Calculated properties

Q: What does HSE06 hybrid DFT give for AlTbGe₂O₇ (space group P2₁/c, No. 14) (remark: 4f levels left out)?
A: The calculated band-gap energy is 5.50 eV.

Task: estimate the r2SCAN+rVV10 result for the (010) surface of InAl2N3 (space group Cmc21).
Answer: γ_surf 2.23 J/m²

Q: What does r2SCAN meta-GGA give for Zr₄BN (space group Imma, No. 74)?
A: The G is 63 GPa and the Young's modulus E is 163 GPa.

Task: estimate the r2SCAN meta-GGA result for Cu2HgSiS4 (space group Pmn21).
Answer: volume 19.2 Å3/atom

Q: What does r2SCAN meta-GGA give for an interstitial He atom in RhNbP (space group Pnma, No. 62) (remark: in a cell of 24 atoms)?
A: The binding energy of an extra helium atom to the host lattice is -3.87 eV and the relaxation volume Ω_rel of an interstitial helium atom is 8.9 Å^3.

Q: What does r2SCAN meta-GGA give for Pb₂Rb₂Se₃ (space group C2/c, No. 15)?
A: The volume is 35.2 Å3/atom.

Task: estimate the G₀W₀@r2SCAN (with r2SCAN's spin-orbit coupling added) result for Rh₂O₃ (space group Pbcn, No. 60).
Answer: calculated smallest direct gap from G0W0 with spin-orbit coupling 1.50 eV and smallest vertical gap minus band gap by single-shot GW including spin-orbit effects 0.01 eV

Q: What does r2SCAN meta-GGA give for the (110) face of Pt₄Pd (space group Immm, No. 71)?
A: The γ_surf is 1.66 J/m².

Q: What does derived from a search for surface states (r2SCAN) give for Ga₆Sr₄O₁₃ (space group Iba2, No. 45)?
A: The surface-to-bulk band gap ratio (semilocal DFT) is 94 %.

Q: What does DD-RSH-CAM with spin-orbit coupling give for Al₂Mg₂Se₅ (space group P3̄m1, No. 164)?
A: The calculated band-gap energy is 2.57 eV.

Q: What does r2SCAN meta-GGA give for the (110) surface of SnNb2O6 (space group C2/c)?
A: The γ_surf is 0.69 J/m².

Task: estimate the r2SCAN+rVV10 result for Zr₂KTe₄ (space group R3̄m, No. 166).
Answer: volume 30.9 Å3/atom

Task: estimate the r2SCAN meta-GGA result for the (123) surface of Cu5Al6 (space group Immm).
Answer: γ_surf 0.99 J/m²

Task: estimate the Boltzmann equation in r2SCAN+U result for ZnNiO2 (space group R-3m) (temperature: 300) (remark: without scattering by spins).
Answer: directionally averaged κL at 300 K (BTE, r2SCAN+U) 12.11 W/(m K), smallest principal value of the lattice thermal conductivity tensor at 300 K from the Boltzmann transport equation with r²SCAN+U 12.09 W/(m K) and lattice thermal conductivity anisotropy κ_max/κ_min at 300 K (r2SCAN+U, BTE) 1.00

Task: estimate the r2SCAN+rVV10 result for YCuZnAs2 (space group P3m1).
Answer: formation energy -0.81 eV per atom

Task: estimate the r2SCAN meta-GGA result for ZrAg₈La₇O₁₆ (space group Cm, No. 8) (remark: the magnetic order is undecided).
Answer: site magnetic moment (max.) 0.06 μB and saturation magnetization 0.02 T

Q: What does RPBE give for the (010) face of Sc₅AsSe₄ (space group Immm, No. 71)?
A: The RPBE-calculated oxygen adsorption energy ΔE_O* is -0.64 eV.

Q: What does r2SCANh give for BaZrN2 (space group P4/nmm)?
A: The net spin moment is 0.00 Bohr magnetons per atom.

Q: What does r2SCAN+rVV10 give for Mg₃BaLi₂ (space group P6/mmm, No. 191)?
A: The G is 11 GPa and the Young's modulus E is 29 GPa.

Task: estimate the r2SCAN meta-GGA result for a neutral vacancy on the Mg sublattice in B2 AgMg (in the magnesium-rich limit).
Answer: E_form 1.59 eV

Q: What does r2SCAN meta-GGA give for Ag₃K₃As₂ (space group R3̄m, No. 166)?
A: The electronic dielectric permittivity εel (r2SCAN meta-GGA) is 7.50.

Q: What does r2SCAN+U give for CrFeZnO₄ spinel (space group Imma, No. 74)?
A: The site magnetic moment (max.) is 4.00 μB, the saturation magnetization is 0.32 T and the energy gain of the FM state over the most stable alternative spin configuration is -39 meV per magnetic atom.

Q: What does r2SCAN meta-GGA give for the (11-3) surface of Ba3RuO6 (space group P21/c)?
A: The γ_surf is 0.57 J/m².

Task: estimate the r2SCAN meta-GGA result for a neutral S vacancy in InTa2Se2S2 (space group Imm2) (S-rich).
Answer: E_form 3.24 eV

Q: What does HSE06 hybrid DFT give for orthorhombic MgGeN2 (space group Pna21)?
A: The calculated band-gap energy is 4.14 eV.
In experiments on MgGeN2 (Pna21), the band gap is 4.28 eV (film, optical transmittance).

Task: estimate the r2SCAN meta-GGA result for V₄Ag₃O₁₂ (space group P1, No. 1).
Answer: calculated band-gap energy 0.10 eV

Task: estimate the r2SCAN meta-GGA result for the (102) face of Mg₆LaGe₂ (space group P4/mmm, No. 123).
Answer: γ_surf 0.84 J/m²

Task: estimate the r2SCAN meta-GGA result for TcAl6 (space group Cmcm).
Answer: volume 15.9 Å3/atom

Task: estimate the r2SCAN+rVV10 result for TiThO₄ (space group I4₁/a, No. 88).
Answer: bulk elastic modulus 178 GPa

Q: What does r2SCAN+rVV10 give for V₂MnO₅ (space group Cmcm, No. 63)?
A: The G is 66 GPa and the Young's modulus E is 175 GPa.

Q: What does r2SCAN meta-GGA give for the (001) surface of Sc2Zr3Ge4 (space group P21/c)?
A: The work function φ is 3.59 eV.

Task: estimate the HSE06 hybrid DFT result for CuHgInTe3 (space group C222).
Answer: calculated minimum direct band gap 0.63 eV